Experiment gives HfCo (Pm-3m) a volume of 15.84 Å³/atom (diffraction).
Q: What does r²SCAN give for B2 HfCo (remark: not the ground state; doubtful)?
A: The volume per atom is 15.9 Å^3/atom.

Task: estimate the vdW-DF2 result for ScY2ZnN (space group #123).
Answer: enthalpy of formation -0.90 eV per atom

Task: estimate the GGA-PBEsol result for Al5TaTi2 (space group #47).
Answer: Debye temperature from elastic constants 525.4 K

Q: What does r2SCAN+D3(BJ)-ATM give for KHI2 (space group #140) ((001)-plane biaxial strain: +1.5%)?
A: The computed bandgap energy is 4.25 eV.

Task: estimate the r2SCAN+rVV10 result for Ga4P2AsSb (space group #121).
Answer: enthalpy of formation -0.37 eV per atom

Q: What does r²SCAN give for In3Ni3Rh3ScY2 (space group #44) ((010)-plane biaxial strain: +0.5%)?
A: The longest Rh bond length in the first coordination shell is 3.437 Å and the perpendicular strain ε_⊥ along the (010) normal is -0.526 %.

Task: estimate the GGA-PBEsol result for RuNb2Ti (space group #216) (under an applied pressure of 9 GPa).
Answer: volume per atom 15.1 Å^3/atom

Q: What does HSE give for BiGa2SbO8 (space group #65)?
A: The enthalpy of formation is -1.40 eV per atom.

Task: estimate the GGA-PBEsol result for Mg3PdIr2 (space group #65).
Answer: wavenumber of the lowest-lying optical phonon at the Brillouin zone centre (negative if imaginary) 54.11 cm-1

Q: What does HISS give for Th3Te3H3IBr2 (space group #8) (constrained to the Th3Se3H3IBr2 lattice)?
A: The computed bandgap energy is 2.71 eV.

Task: estimate the r²SCAN result for SnCdAs2 (space group #115) ((001)-plane biaxial strain: +2.4%) (remark: without LO-TO splitting).
Answer: highest Γ-point phonon frequency 214 cm-1

Q: What does SOGGA give for Ga2IrRuLu (space group #119) (constrained to the LaRuIrGa2 lattice)?
A: The DOS within ~0.2 eV of E_F is 0.401 states/eV per atom.

Task: estimate the GGA-PBEsol result for NaCsH4N2 (space group #6) (remark: without LO-TO splitting).
Answer: highest Γ-point phonon frequency 3391 cm-1

Task: estimate the HISS result for InZnPTe (space group #160).
Answer: volume per atom 26.7 Å^3/atom

Q: What does DFT-LDA give for Be4TeS3 (space group Pm)?
A: The electron effective mass is 0.39 m_e.

Task: estimate the r²SCAN result for CuAg2KO2 (space group #139).
Answer: DOS within ~0.2 eV of E_F 0.067 states/eV per atom

Q: What does MACE-MPA-0 (machine-learned potential) give for AlTi4SiC2 (space group #187)?
A: The enthalpy of formation is -0.78 eV per atom.

Task: estimate the GGA-PBEsol result for InWTiC (space group #187).
Answer: bulk modulus B_0 176 GPa

Q: What does SevenNet-l3i5 (machine-learned potential) give for ZrMg2O4 (space group #55)?
A: The volume per atom is 11.9 Å^3/atom.

Task: estimate the GGA-PBEsol result for CdZnP4 (space group #7) (strained +3% in shear between [010] and [001]).
Answer: static ε_r 11.5

Task: estimate the optB88-vdW result for L12 Pt3Zr.
Answer: wavenumber of the lowest-lying optical phonon at the Brillouin zone centre (negative if imaginary) 109.5 cm-1

Measurements on unstrained AlFe (Pm-3m) find an ordered moment of 0 μB (for Fe).
Q: What does r2SCAN+rVV10 give for AlFe (space group #74) (biaxially strained by +3% in the (001) plane, cell otherwise fixed)?
A: The DOS within ~0.2 eV of E_F is 0.568 states/eV per atom, the mean Fermi velocity ⟨v_F⟩ is 3.874 10⁵ m/s, the spin polarization near E_F is -57.33 %, the maximum spin magnetic moment on a single atom is 2.528 Bohr magnetons, the strain-induced change in total energy is 22.58 meV/atom and the ⟨σ_∥⟩ (tension positive) is 8.816 GPa.

Task: estimate the WC result for TaNi3 (space group Pm-3n).
Answer: DOS within ~0.2 eV of E_F 0.916 states/eV per atom

Q: What does r²SCAN give for RuIn2 (space group P4/mmm)?
A: The length of lattice vector a is 4.555 Å, the lattice parameter c is 3.044 Å, the theoretical density is 8.693 g/cm³ and the average nearest-neighbor distance is 2.739 Å.

Q: What does HSE give for BiCa2Sb2 (space group #71)?
A: The wavenumber of the lowest-lying optical phonon at the Brillouin zone centre (negative if imaginary) is 53.43 cm-1.

Task: estimate the HSE result for Ba2N2H (space group #15) (remark: without LO-TO splitting).
Answer: highest Γ-point phonon frequency 1351 cm-1

As measured, HfO2 (monoclinic, P21/c) has a band gap of 5.8 eV.
Q: What does DFT-LDA give for HfO2 (space group #137)?
A: The computed bandgap energy is 4.54 eV.

Q: What does PET-MAD-S 1.6 (machine-learned potential) give for ZnAu4Mg3 (space group #123) (remark: without LO-TO splitting)?
A: The highest Γ-point phonon frequency is 273 cm-1.

Q: What does GGA-PBEsol give for KRbS6 (space group #12)?
A: The DOS within ~0.2 eV of E_F is 0.940 states/eV per atom.

Task: estimate the r²SCAN result for IrLa2 (space group #164).
Answer: enthalpy of formation -0.67 eV per atom

Q: What does GGA-PBEsol give for BiLi2CsBr6 (space group #148) ((10-10)-plane biaxial strain: -0.5%)?
A: The volume per atom is 35.5 Å^3/atom.

Q: What does HSE give for BiLi2Rb (space group #166)?
A: The electron effective mass is 0.14 m_e.